At the r²SCAN+rVV10 level, Ca2La4Sb3O2 (I4/mmm) shows a unscreened plasma energy of free electrons of 2.47 eV, a least unscreened plasma energy over polarisations of 0.33 eV, a lowest plasmon of 12.97 eV, a sunlight absorbed by an opaque piece of 64 %, a daylight through a 10 nm film of 56 % and a width of hyperbolic range of 0.06 eV.

At the r2SCAN level, monoclinic Au4 La2 Y3 (P21/c) shows a mean Bader charge (La) of 1.41 e, a mean Bader charge (Y) of 1.65 e and a mean Bader charge (Au) of -1.94 e.

According to r2SCAN, orthorhombic cobalt monoboride (Cmcm) has a bulk modulus of 301 GPa.

At the r2SCAN level, orthorhombic Al1 Au3 Cu1 (Cmcm) shows a shear modulus of 26.7 GPa, a Young's modulus of 75.6 GPa, a Poisson ratio of 0.42, a density of 14.5 g/cm³, a hydrostatic bulk modulus of 150 GPa and a universal anisotropy index of 4.2.

According to HSE06, CuAlBr4 (P-42c) has a calculated band gap of 3.99 eV. When it is measured, the optical gap is 4.39 eV (powder, diffuse reflectance onset).

According to r2SCAN, monoclinic Pa1 Pd1 S3 (P21/c) has a nearest neighbours (Pd–S) of 2.34 Å and a nearest neighbours (Pa–S) of 2.62 Å.

At the r2SCAN level, monoclinic Al1 K1 O12 P4 (C2/m) shows a bulk over shear modulus of 1.82, a longitudinal sound speed of 5.97 km/s, a transverse sound speed of 3.36 km/s, a mean sound speed of 3.74 km/s, a Debye temperature of 460 K and a minimum lattice thermal conductivity of 1.2 W/(m K).

At the r2SCAN level, tetragonal Mn2 Sc1 Si2 Y1 (P4mm) shows a states at the Fermi level of 0.54 per eV per atom.

At the r²SCAN+SOC level, monoclinic LiBrO4·H2O (C2/c) shows a valence spin splitting of 0.00 meV, a valence spin splitting coefficient α of 0.00 eV Å, a conduction spin splitting of 0.00 meV and a conduction spin splitting coefficient α of 0.00 eV Å.

At the r2SCAN level, orthorhombic Rh2 Sc1 Sn2 (Pmmn) shows an electrons per atom (filled shells, Sc 3d) of 1.8, a band centre from the Fermi level (filled shells, Sc 3d) of -2.42 eV, an electrons per atom (filled shells, Rh 4d) of 8.5, a band centre from the Fermi level (filled shells, Rh 4d) of -2.76 eV, an electrons per atom (filled shells, Sn 5s) of 1.4 and a band centre from the Fermi level (filled shells, Sn 5s) of -7.95 eV.

According to r²SCAN+U, monoclinic F5 Mg1 Pu1 (C2/c) has a formation energy of -3.97 eV per atom.

At the r²SCAN+rVV10 level, orthorhombic La1 Se3 Zr1 (Cmcm) shows a mean interband ε2 from 800 to 2500 nm of 5.2.

According to r²SCAN+rVV10, orthorhombic Cd2 Cl7 Tl3 (Pbam) has a calculated least direct gap with spin-orbit coupling of 2.95 eV.

At the r2SCAN level, cubic Ca1 In1 Mg2 (F-43m) shows a formation energy of -0.26 eV per atom.

According to r2SCAN, hexagonal Ga1 Hf2 (P63/mmc) has an electrons per atom (filled shells, Hf 5d) of 3.1, a band centre from the Fermi level (filled shells, Hf 5d) of -1.73 eV, an electrons per atom (filled shells, Ga 4s) of 1.1, a band centre from the Fermi level (filled shells, Ga 4s) of -6.90 eV, an electrons per atom (filled shells, Ga 4p) of 2.4 and a band centre from the Fermi level (filled shells, Ga 4p) of -2.55 eV.

According to r²SCAN+rVV10, rhombohedral As1 Bi1 Hg1 (R3m) has a quadrupole coupling size (As) of 5.22 MHz and a highest NQR line (As) of 2.61 MHz.